DFT results

When tetragonal Ga2Se2Te (I41md) (-3% biaxial strain parallel to (110)) is calculated with r2SCANh, the calculated bandgap is 2.53 eV.
We ran r2SCAN meta-GGA on tetragonal ScZrRuAu (P4mm) and found that its heat of formation is -0.70 eV atom⁻¹.
When tetragonal W4AlC (I422) is calculated with MS2, the density of states within about 0.4 eV of the Fermi energy is 0.591 states/eV per atom.
When Cd3Zn2S4Se (R3m) (-1.5% uniaxial strain along [11-20]) is calculated with PBE0+SOC, the calculated minimum direct band gap is 2.232 eV, the E(ε) − E(0) is 1.042 meV atom⁻¹ and the uniaxial stress (+ tensile, − compressive) is -0.936 GPa.
We ran GAM on Ti2Ag (I4/mmm) (-1% uniaxial strain along [100]) (remark: without LO-TO splitting) and found that its top zone-centre optical mode is 305 cm^-1.
We ran HSE06 hybrid DFT on tetragonal TaMoVCrC2 (P4mm) (+1% [110] uniaxial strain) and found that its density of states within about 0.2 eV of the Fermi energy is 0.420 states/eV per atom, its E(ε) − E(0) is 2.137 meV atom⁻¹ and its uniaxial stress (+ tensile, − compressive) is 5.743 GPa.
When hexagonal SrCaNI (P63mc) is calculated with PBEsol+D3, the calculated bandgap is 2.15 eV.
When tetragonal ZrPt2Ag (P4/mmm) is calculated with DFT (PBEsol), the K0 is 195 GPa.
When cubic PdAg3 (Pm-3m) is calculated with WC, the heat of formation is -0.05 eV atom⁻¹.
We ran SevenNet-l3i5 (machine-learned potential) on YRu2Ga2B (P4/mmm) and found that its elastic stiffness c44 is 29.80 GPa, its ν_VRH is 0.343, its longitudinal wave velocity of the polycrystalline aggregate is 5.140 km s⁻¹, its transverse sound velocity vt of the polycrystalline aggregate is 2.511 km s⁻¹ and its θD from the mean sound velocity is 334.2 K.
When SiS2-type beryllium bromide is calculated with PET-MAD-S 1.6+D3(BJ) (machine-learned potential), the atomic volume is 26.5 Å^3/atom. Measurements on it find a volume of 26.77 Å³/atom (diffraction).
We ran HSE06 hybrid DFT on rhombohedral Zr2InN (R-3m) (at the lattice parameters of Ti2InN) and found that its calculated bandgap is 0.00 eV.
When monoclinic Zn6Se2Te3S (C2) is calculated with DFT (PBEsol), the crystallographic density Dx is 6.538 g/cm³, the mean nearest-neighbor separation is 2.587 Å, the a-axis lattice constant is 6.658 Å, the b-axis lattice constant is 11.82 Å, the c lattice constant is 6.645 Å and the β angle of the conventional unit cell is 110.4 deg.
We ran MACE-MPA-0 (machine-learned potential) on ZrTiPdIn (P4mm) and found that its K0 is 106 GPa.
We ran AM05 on tetragonal magnesium germanide (Mg2Ge) (P4/nmm) (remark: doubtful: it includes the strain energy of another functional's geometry) and found that its ΔE (vs. Fm-3m phase) is 54.23 meV atom⁻¹.
We ran optPBE-vdW on monoclinic In3PAsSb (Cm) and found that its heat of formation is -0.16 eV atom⁻¹.